Computed values

## tetragonal Fe3Co [P4/mmm], transition: Curie
PBE force theorem, mean field results
mean-field T_C from force-theorem exchange parameters: 2160 K

## trigonal CsCd2ScTe4 [P3m1]
DFT (r2SCAN) results
mean atomic volume: 36 Å3/atom

## cubic Cs2LiLuF6 [Fm-3m]
DFT (PBE) results
formation enthalpy: -3.3 eV/atom

## Pb2FeIF6 [P321]
r2SCAN+U results
largest site-resolved magnetic moment: 3.75 μ_B
spontaneous magnetization: 0.00 T
energetic preference for ferromagnetism over the lowest-lying alternative ordering: -115 meV per magnetic atom

## trigonal Sr2ThAs2Te [P-3m1]
r2SCAN+rVV10 results
magnetization M: 0.0 μB/atom

## Ca2RuO3Br [Cmcm]
r2SCAN+rVV10 results
ρ: 4.82 g/cm3
E_compound − E_competing phases: 122 meV per atom
cohesive energy: 5.24 eV/atom

## orthorhombic LaCoRu2B2 [Cmmm]
DFT (r2SCAN) results
mean atomic volume: 13 Å3/atom

## MnBO3 [P21/c]
r2SCAN+U results
largest site-resolved magnetic moment: 3.45 μ_B
spontaneous magnetization: 1.02 T
energetic preference for ferromagnetism over the lowest-lying alternative ordering: 5 meV per magnetic atom

## monoclinic Hg2As2PI [C2/c]
r2SCAN+rVV10 results
mean atomic volume: 26 Å3/atom

## trigonal NiPO4 [P3_121]
DFT (r2SCAN) results
remark: the magnetic order is undecided
largest site-resolved magnetic moment: 1.96 μ_B
spontaneous magnetization: 0.45 T
energetic preference for ferromagnetism over the lowest-lying alternative ordering: 0.4 meV per magnetic atom

## monoclinic Cs5Cd2Tl10 [C2/m]
r2SCAN+rVV10 results
ρ: 7.53 g/cm3
E_compound − E_competing phases: 8 meV per atom
cohesive energy: 1.95 eV/atom
total density of states (TDOS) at E_F: 0.22 per eV per atom

## orthorhombic LuAlO3 [Cmcm]
DFT (r2SCAN) results
mean atomic volume: 10 Å3/atom

## monoclinic NaLi2AlH6 [P2_1]
DFT (r2SCAN) results
formation enthalpy: -0.3 eV/atom

## orthorhombic ReF4 [Cmce]
r2SCAN+rVV10 results
formation enthalpy: -2.2 eV/atom

## tetragonal Ba2Mn2CuAlP4 [P-4m2]
the learned potential PET-OMATPES, at its own relaxed structure and not DFT's results
equilibrium volume predicted by a machine-learned interatomic potential: 20.81 Å3/atom
ML-potential energy of formation for structures optimised with the same potential: -0.922 eV/atom
ΔE_MLIP vs. competing phases (all phases MLIP-relaxed): -35 meV per atom

## YCl3 [P63/m]
r2SCAN+D4 results
mean atomic volume: 24 Å3/atom
experimental value: YCl3 (C2/m): volume = 31.05 Å³/atom (diffraction)